{"compound": "FeCo3Cu2", "space_group": "P2/m", "method": "r²SCAN", "formation enthalpy [eV/atom]": 0.1}
{"compound": "C₆NbTa₄Ti", "space_group": "P3m1, no. 156", "method": "PET-MAD-S 1.6 (machine-learned potential)", "formation enthalpy [eV/atom]": -0.8}
{"compound": "GaPTa", "space_group": "P4/nmm, no. 129", "system": "in the TaSiP lattice", "method": "HSE03", "remark": "without LO-TO splitting", "top zone-centre optical mode [cm^-1]": 369}
{"compound": "AgGaHg₂S₄", "space_group": "I4̄2m, no. 121", "method": "HISS+SOC", "lowest ω_opt(Γ) (< 0 if imaginary) [cm^-1]": 33.39}
{"compound": "manganese gallate", "space_group": "I4̄, no. 82", "method": "AM05", "remark": "doubtful: it includes the strain energy of another functional's geometry", "formation enthalpy [eV/atom]": -1.6}
{"compound": "bismuth oxyselenide", "space_group": "I4/mmm, no. 139", "method": "GGA-PBEsol", "remark": "without LO-TO splitting", "top zone-centre optical mode [cm^-1]": 433}
{"compound": "Al₂RuTi", "space_group": "P4/mmm, no. 123", "method": "r²SCAN", "remark": "without LO-TO splitting", "top zone-centre optical mode [cm^-1]": 372}
{"compound": "Ba₂CuSe₃", "space_group": "Immm, no. 71", "method": "optB88-vdW", "formation enthalpy [eV/atom]": -1.5}
{"compound": "Cd₂Mg₂SeTe₃", "space_group": "P3m1, no. 156", "method": "r²SCAN", "total (electronic + ionic) dielectric constant": 9}
{"compound": "AuHfNbTa", "space_group": "F4̄3m, no. 216", "method": "PBEsol+DMFT", "largest local d moment surviving at long times in the paramagnet [Bohr magnetons]": 0.078, "largest equal-time local magnetic moment of any d shell [Bohr magnetons]": 1.687, "quasiparticle mass renormalisation": 1.027}
{"compound": "N₄V₃W", "space_group": "Pmm2, no. 25", "method": "GGA-PBEsol", "remark": "without LO-TO splitting", "top zone-centre optical mode [cm^-1]": 711}
{"compound": "CaMgRh₃Sr", "space_group": "R3m, no. 160", "method": "BEEF-vdW", "volume [Å3/atom]": 20}
{"compound": "C₄HfTi₂W", "space_group": "Pmmm, no. 47", "method": "optB88-vdW", "remark": "doubtful: it includes the strain energy of another functional's geometry", "formation enthalpy [eV/atom]": -0.8}
{"compound": "InKSTe", "space_group": "Cc, no. 9", "method": "GGA-PBEsol", "electron effective mass m* [m_0]": 0.27}
{"compound": "Mg2Cd3HgTe6", "space_group": "P3m1", "method": "PET-OMat-S (machine-learned potential)", "volume [Å3/atom]": 36}
{"compound": "Cd₂Mg₂STe₃", "space_group": "Cm, no. 8", "system": "-1.2% (001) biaxial strain", "method": "GGA-PBEsol", "remark": "doubtful", "one-third of the trace of the high-frequency dielectric tensor": 6.636, "orientationally averaged refractive index in the long-wavelength limit": 2.576}
{"compound": "Ag₃GeIn₂", "space_group": "P6/mmm, no. 191", "method": "MACE-MPA-0 (machine-learned potential)", "lowest ω_opt(Γ) (< 0 if imaginary) [cm^-1]": -42.01}
{"compound": "GdIr₂Si₂", "space_group": "I4/mmm, no. 139", "system": "+1% (001) biaxial strain", "method": "GGA-PBEsol", "lattice constant a [angstrom]": 4.085, "c-axis length [angstrom]": 9.896, "D_calc [g/cm^3]": 12.03, "average nearest-neighbour interatomic distance [angstrom]": 2.547, "smallest first-neighbour distance of silicon [angstrom]": 2.401, "largest Si–ligand distance in the first coordination shell [angstrom]": 2.424, "measured": "unstrained GdIr2Si2 (I4/mmm): a = 4.06, c = 9.93 Å (X-ray diffraction)"}
{"compound": "Li₂Rb₂SeTe", "space_group": "Imma, no. 74", "system": "+2% strain applied along the [001] axis", "method": "DD-r2SCANH+SOC", "calculated minimum direct energy gap [eV]": 3.845}
{"compound": "S₂Se₄Zr₃", "space_group": "R3, no. 146", "method": "r2SCAN+D3(BJ)", "remark": "without LO-TO splitting", "top zone-centre optical mode [cm^-1]": 306}
{"compound": "AgF₂H", "space_group": "P6₃/mmc, no. 194", "method": "GGA-PBEsol", "volume [Å3/atom]": 14}
{"compound": "CuMoPt₂", "space_group": "Pmmm, no. 47", "method": "r²SCAN", "DOS within ~0.2 eV of EF [states/eV per atom]": 0.703, "⟨vF⟩ [10⁵ m/s]": 4.651, "isotropically averaged Drude plasma energy [eV]": 6.024, "⟨ρλ⟩ (orientational average) [10⁻¹⁶ Ω m²]": 8.073}
{"compound": "Cl₆Cs₂CuIn", "space_group": "Fm3̄m, no. 225", "method": "WC", "DOS within ~0.2 eV of EF [states/eV per atom]": 0.204}
{"compound": "LuNa₃O₃", "space_group": "Pm3̄m, no. 221", "method": "HSE", "calculated VBM–CBM gap [eV]": 3.1}